First-principles data

[r2SCAN+rVV10] PdTe₁₅O₃₁ (100) (P1, no. 1): E_surf = 0.57 J/m^2
[r2SCAN+rVV10] magnesite (MgCO3) (R-3c): magnetization M = 0.00 Bohr magnetons per atom
[DFT (r2SCAN)] Y₂ScNi₃Si₃ (P6̄m2, no. 187): magnetization M = 0.00 Bohr magnetons per atom
[DFT (PBEsol)] MgScV₂MoN₅ (P6₃mc, no. 186): magnetization M = 0.00 Bohr magnetons per atom
[DFT (r2SCAN)] YPdPt₆Al₄ (I4/mmm, no. 139): mass per unit volume = 13.28 g/cc, energy relative to the most stable decomposition products = 48 meV/atom, E_coh = 5.80 eV atom⁻¹, N(EF) = 0.30 per eV per atom
[r2SCAN+rVV10] FeIn2SiSe6 (C2): mass per unit volume = 4.94 g/cc, energy relative to the most stable decomposition products = 36 meV/atom, E_coh = 3.66 eV atom⁻¹
[r2SCAN+rVV10] CoInIrS₄ (I4̄2d, no. 122): average volume per atom = 18.8 Å³/atom
[DFT (r2SCAN)] BaTeO2(SO4) (P212121): mass per unit volume = 3.93 g/cc, energy relative to the most stable decomposition products = 101 meV/atom, E_coh = 4.59 eV atom⁻¹
[DFT (PBEsol)] LuFeC (P4₂/mmc, no. 131): enthalpy of formation = -0.27 eV atom⁻¹
[the RPA on formation and cohesion (on r2SCAN's orbitals)] RuCuZn₂ (Cmcm, no. 63): energy of formation from the elements within the RPA = -0.08 eV atom⁻¹, cohesive energy in the random-phase approximation = 3.09 eV atom⁻¹
[r2SCAN+DMFT at 600 K with a fixed double counting, paramagnetic] Co₂Pd₃Zn₄ (I4/mmm, no. 139), double counting: fixed, bands: r2scan, kelvin: 600: paramagnetic DMFT band gap = 0.0 eV
[the learned potential PET-MAD, at its own relaxed structure and not DFT's] trizinc dinitride (R3m, no. 160): equilibrium volume predicted by a machine-learned interatomic potential = 11.57 Å³/atom, MLIP formation energy (MLIP-relaxed structures) = -0.032 eV atom⁻¹, MLIP energy above competing phases (MLIP-relaxed structures) = 25 meV/atom [expt.: Zn3N2 (cubic D5_3 type, Ia-3): formation enthalpy = -22.2 kJ/mol (298 K)]
[r2SCAN+rVV10] PtIn₂Te₅ (P3̄, no. 147): mass per unit volume = 6.59 g/cc, energy relative to the most stable decomposition products = 54 meV/atom, E_coh = 3.36 eV atom⁻¹, N(EF) = 0.11 per eV per atom
[DFT (r2SCAN)] TaVMn2Sb2 (P-4m2): largest atom-resolved magnetic moment = 2.65 Bohr magnetons, μ0M = 0.21 T, absolute spin polarisation at the Fermi level = 100 %
[r2SCAN+U+rVV10] MnRuO₃(SO₄) (P3̄, no. 147): largest atom-resolved magnetic moment = 2.76 Bohr magnetons, μ0M = 0.22 T, absolute spin polarisation at the Fermi level = 98 %, lowest energy among non-FM spin configurations, referenced to FM = -50 meV per magnetic atom
[DFT (r2SCAN)] BaFe₂TeO₆ (Cmc2₁, no. 36): enthalpy of formation = -1.84 eV atom⁻¹
[r2SCAN+rVV10] vanadia (C2/m, no. 12): enthalpy of formation = -2.46 eV atom⁻¹ [expt.: V2O5 (Pmmn): formation enthalpy = -373 kcal/mol (298 K)]
[DFT (r2SCAN)] Be4AlO4N (R-3m): bulk modulus K = 229 GPa
[diffusion Monte Carlo on cohesion (with LDA's fixed nodes)] beryllium diboride (F4̄3m, no. 216): atomisation energy per atom calculated with diffusion QMC = 5.09 eV atom⁻¹
[DFT (r2SCAN)] SrCO3 (Cmcm): mass per unit volume = 2.86 g/cc, energy relative to the most stable decomposition products = 138 meV/atom, E_coh = 5.91 eV atom⁻¹ [expt.: SrCO3 (strontianite, Pnma): density = 3.7 g/cm³]
[r2SCAN+DMFT at 600 K with J = 0.1 eV and a fixed double counting] NiPd5Te (P4/mmm), j: 0.1, double counting: fixed, bands: r2scan, kelvin: 600: share of the density of states projected onto magnetic ions at the poorer gap edge in dynamical mean-field theory (0 if there is no gap or a wide band sets it) = 0.00 %
[DFT (r2SCAN)] WRuIr₂Pt (P2₁/m, no. 11): enthalpy of formation = -0.21 eV atom⁻¹
[PBEsol+DMFT at 600 K with a fixed double counting, paramagnetic] CuTi₂Te₄ (Fd3̄m, no. 227), double counting: fixed, kelvin: 600: paramagnetic DMFT band gap = 0.0 eV, DMFT mass enhancement = 1.40, coefficient of the T-linear electronic heat capacity per formula unit in DMFT = 23.3 mJ/(mol K²), max. long-lived local moment mz (DMFT, PM phase) = 0.40 Bohr magnetons, largest single-axis instantaneous local moment from dynamical mean-field theory = 1.59 Bohr magnetons
[DFT (r2SCAN)] Mo₃O₅ (Pnma, no. 62), no spin: mass per unit volume = 6.14 g/cc, E_coh = 5.76 eV atom⁻¹
[DFT (r2SCAN)] K3CrH7 (Fmm2): average volume per atom = 13.7 Å³/atom
[r2SCAN+rVV10] BiAuOF₂ (P2₁/m, no. 11), no spin: average volume per atom = 15.5 Å³/atom
[r2SCAN+rVV10] TiSeF₈ (P2₁/c, no. 14): average volume per atom = 12.9 Å³/atom
[r2SCAN+U] Ag₂Cu₃O₄ (C2/m, no. 12): largest atom-resolved magnetic moment = 0.61 Bohr magnetons, μ0M = 0.00 T, absolute spin polarisation at the Fermi level = 0.00 %, lowest energy among non-FM spin configurations, referenced to FM = -32.5 meV per magnetic atom
[r2SCAN+rVV10] MgZrAs2Se6 (C2/m): enthalpy of formation = -0.79 eV atom⁻¹
[r2SCAN+rVV10] aluminum orthophosphate (I4̄, no. 82): average volume per atom = 18.3 Å³/atom [expt.: AlPO4 (P3121): volume = 12.86 Å³/atom (diffraction)]
[DFT (r2SCAN)] CoNiGe (112̄0) (P6₃/mmc, no. 194): vacuum work function = 4.70 eV
[DFT (r2SCAN)] Cr3B2 (P4/mbm): mass per unit volume = 6.64 g/cc, E_coh = 4.87 eV atom⁻¹, N(EF) = 0.658 per eV per atom [expt.: Cr3B2 (phase not stated): density = 6.1 g/cm³]